Task: estimate the PBEsol result for antiperovskite Sc3InN [Pm-3m].
Answer: λ_ep 0.157 and electron mean free path λ (300 K) 10.86 nm

Task: estimate the r²SCAN result for cubic NbVTa2 [Fm-3m].
Answer: λ_ep 1.258 and electron mean free path λ (300 K) 2.137 nm

Task: estimate the r²SCAN result for orthorhombic TiTaSi4 [F222].
Answer: λ_ep 0.217 and electron mean free path λ (300 K) 19.74 nm

Q: What does r²SCAN give for cubic NbSb [P2_13] (remark: doubtful)?
A: The λ_ep is 0.997 and the electron mean free path λ (300 K) is 1.408 nm.

Q: What does PBEsol give for orthorhombic NbVB4 [Pmma] (2 + 2 superlattice)?
A: The λ_ep is 0.547 and the electron mean free path λ (300 K) is 6.012 nm.

Q: What does PBEsol give for Hf2LiGa [Fm-3m] (on the lattice of Hf2CuGa)?
A: The λ_ep is 0.237 and the electron mean free path λ (300 K) is 7.709 nm.

Task: estimate the r²SCAN result for orthorhombic La2Pd2Sn [Immm].
Answer: λ_ep 0.260 and electron mean free path λ (300 K) 8.671 nm

Q: What does r²SCAN give for orthorhombic NbVW2 [Cmmm]?
A: The λ_ep is 0.367 and the electron mean free path λ (300 K) is 10.12 nm.

Q: What does PBEsol give for rhombohedral Ge3C [R3m] (-0.75% uniaxial strain along [11-20])?
A: The λ_ep is 0.329 and the electron mean free path λ (300 K) is 7.659 nm.

Q: What does PBEsol give for monoclinic CuAl3 [C2/c]?
A: The λ_ep is 0.405 and the electron mean free path λ (300 K) is 13.51 nm.

Task: estimate the r²SCAN result for ScZrRuZn [F-43m].
Answer: λ_ep 0.604 and electron mean free path λ (300 K) 3.209 nm

Task: estimate the r²SCAN result for orthorhombic Au2AgCu [Cmmm].
Answer: λ_ep 0.252 and electron mean free path λ (300 K) 25.16 nm

Task: estimate the PBEsol result for VTaC [P21/m] (on the lattice of TiTaC).
Answer: λ_ep 0.209 and electron mean free path λ (300 K) 7.736 nm

Task: estimate the r²SCAN result for orthorhombic YCu3Ga2 [Cmmm].
Answer: λ_ep 0.349 and electron mean free path λ (300 K) 10.33 nm

Task: estimate the PBEsol result for MgScB4 [Pmmm] (1 + 1 superlattice).
Answer: λ_ep 0.287 and electron mean free path λ (300 K) 17.66 nm

Q: What does r²SCAN give for orthorhombic YLaSi2 [Amm2] (on the lattice of CaLaSi2)?
A: The λ_ep is 0.364 and the electron mean free path λ (300 K) is 4.690 nm.

Q: What does r²SCAN give for orthorhombic Ti5Sn [Cmmm]?
A: The λ_ep is 0.357 and the electron mean free path λ (300 K) is 2.698 nm.

Task: estimate the r²SCAN result for cubic HfCuNiAl [F-43m].
Answer: λ_ep 0.376 and electron mean free path λ (300 K) 5.929 nm

Q: What does PBEsol give for orthorhombic Ru3Ir [Pmm2]?
A: The λ_ep is 0.406 and the electron mean free path λ (300 K) is 8.095 nm.

Q: What does PBEsol give for orthorhombic TiNiAl2 [Cmcm] (on the lattice of ScNiAl2)?
A: The λ_ep is 0.576 and the electron mean free path λ (300 K) is 3.040 nm.

Q: What does PBEsol give for cubic TaZr3C4 [Pm-3m] (on the lattice of TaTi3C4)?
A: The λ_ep is 0.338 and the electron mean free path λ (300 K) is 14.35 nm.

Task: estimate the r²SCAN result for orthorhombic La2NiSi3 [Pmm2] (remark: doubtful).
Answer: λ_ep 0.375

Task: estimate the r²SCAN result for orthorhombic Ir3Au [Cmmm] (on the lattice of Pt3Au).
Answer: λ_ep 1.045 and electron mean free path λ (300 K) 1.818 nm

Q: What does PBEsol give for orthorhombic ordered Nb0.5Ta0.5 [Cmmm] (on the lattice of NbMo)?
A: The λ_ep is 0.992 and the electron mean free path λ (300 K) is 3.777 nm.
Experimentally, unstrained NbTa (alloy, Im-3m) has an electron–phonon coupling constant of 0.78 (by McMillan's formula, from measured Tc and Debye temperature).